Simulation summary

compound; symmetry; system; functional; remark; result; experiment
Sr4CuCoN4; C2/m; ε_biax = +1% in the (001) plane, all other strains zero; DFT (PBEsol); -; E(ε) − E(0) 1.738 meV atom⁻¹; -
HfTi3Si4; Pm; uniaxial ε_[010] = +3%, ε_⊥ = 0; revPBE; -; "near-Fermi-level density of states (DOS, window half-width ≈ 0.2 eV) 0.315 states/eV per atom; E(ε) − E(0) 10.45 meV atom⁻¹; uniaxial stress σ (positive in tension) 6.787 GPa"; -
Sr2Fe2OS2F2; I4/mmm; ferromagnetic; LAK; doubtful: it includes the strain energy of another functional's geometry; heat of formation -2.5 eV per atom; -
Ga2B2N3As; Pmm2; pressure: 2 GPa; rVV10; -; effective mass of electrons 0.27 m_0; -
IrPtNi6Si8; Pm; -; DFT (PBEsol); -; heat of formation -0.6 eV per atom; -
ScYAl2O6; P-3m1; -; optB88-vdW; -; effective mass of electrons 0.43 m_0; -
Hf2Pt2S7Se; Cm; -; PET-OMat-S (machine-learned potential); -; heat of formation -0.9 eV per atom; -
MgSiN2; P3m1; on the lattice of MgGeN2; PET-OMat-S+D3(BJ) (machine-learned potential); -; C44 66.21 GPa; -
In2Te5; I4/m; -; DFT (PBEsol); -; Debye temperature from elastic constants 161.3 K; -
half-Heusler ZrCoBi; -; -; DFT (PBE); -; softest optical mode frequency at q = 0 (negative if unstable) 171.1 cm^-1; -
Na2V3S6Te; P-62m; -; DFT (LDA); -; average volume per atom 18 A^3/atom; -
InTe; P63/mmc; -; PBE+D3(BJ); -; average volume per atom 35 A^3/atom; InTe (Fm-3m): volume 29.22 Å³/atom (diffraction)
In2AlN3; I-4m2; -; WC; -; computed direct gap E_g,dir 0.472 eV; -
calcite-type InBO3; -; -; GW (G0W0@PBE); -; computed energy gap 4.9 eV; band gap 5.4 eV (powder)
YCd4PO4; P4/mmm; under biaxial strain of +0.8% in the (001) plane; CHGNet 0.3.0 (machine-learned potential); -; average volume per atom 17 A^3/atom; -
NbV3O8; Cmmm; +4.5% shear strain between [001] and [100]; PET-OMat-S (machine-learned potential); -; "E(ε) − E(0) 6.662 meV atom⁻¹; shearing stress (τ) 4.399 GPa"; -
CaCuO2; P4/mmm; -; DFT (PBEsol); -; "calculated density 4.903 g/cm^3; average nearest-neighbor distance ⟨d_NN⟩ 2.052 angstrom; length of lattice vector a 3.822 angstrom; cell parameter along the c axis 3.145 angstrom; ⟨d⟩ from the Cu site to its 4 NNs 1.911 angstrom"; a = 3.85, c = 3.16 Å (tetragonal)
PbSO4; Pmn21; -; DFT (PBE); doubtful; directional harmonic mean hole mass ⟨1/m_h*⟩⁻¹ 0.731 m_0; -
AgHgAsS3; Cc; -; PBE+D3; -; effective mass of electrons 0.54 m_0; -
Pd7Ga3; C2/m; under biaxial strain of -2% in the (001) plane; DFT (r2SCAN); -; "length of lattice vector a 13.35 angstrom; b-axis length 3.986 angstrom; cell parameter along the c axis 5.599 angstrom; calculated density 10.97 g/cm^3; average nearest-neighbor distance ⟨d_NN⟩ 2.508 angstrom; min. Ga–1NN distance 2.485 angstrom"; Pd7Ga3 (C2/m): a = 13.595, b = 4.055, c = 5.443 Å (powder XRD, on the paper's own axes)
PbZnSe2; R-3m; -; PET-MAD-S 1.6 (machine-learned potential); -; softest optical mode frequency at q = 0 (negative if unstable) -29.85 cm^-1; -
Zn2HgS2Se; Cm; -; DFT (LDA); -; heat of formation -0.6 eV per atom; -
cubic perovskite CsCaBr3; Pm-3m; -; DFT (PBEsol); -; effective mass of electrons 0.32 m_0; -
rhombohedral NaAsF6; R-3; -; SCAN; -; computed energy gap 6.1 eV; -
alpha-TiNBr; Pmmn; +1.5% biaxial strain in the (001) plane, other dimensions held; DFT (LDA); -; softest optical mode frequency at q = 0 (negative if unstable) 72.39 cm^-1; -
ZrPtS4; C2/m; -; PBE+D3(BJ); -; effective mass of electrons 0.94 m_0; -
Li2Ni3VO8; P2/c; -; DFT (r2SCAN); -; maximum site-projected spin moment 0.880 Bohr magnetons; -
InGa3O6; Cm; under biaxial strain of +1.5% in the (001) plane; GLLB-SC; -; computed energy gap 3.5 eV; In0.5Ga1.5O3 (alloy, monoclinic beta-Ga2O3 type (dominant), C2/m): band gap 4.55 eV (film)
SnSi5; I-4m2; -; DFT (LDA); -; bulk modulus B_0 85 GPa; -
PbRuO4; Cmmm; pressure: 4 GPa; DFT (LDA); -; net magnetic moment μ 0.0 μ_B/atom; -
YBiTeSe; R3m; -; DFT (PBE); -; average volume per atom 31 A^3/atom; -
wurtzite BN; -; +3% [0001] uniaxial strain; SevenNet-l3i5 (machine-learned potential); -; average volume per atom 6 A^3/atom; unstrained BN (F-43m): volume 5.91 Å³/atom (diffraction)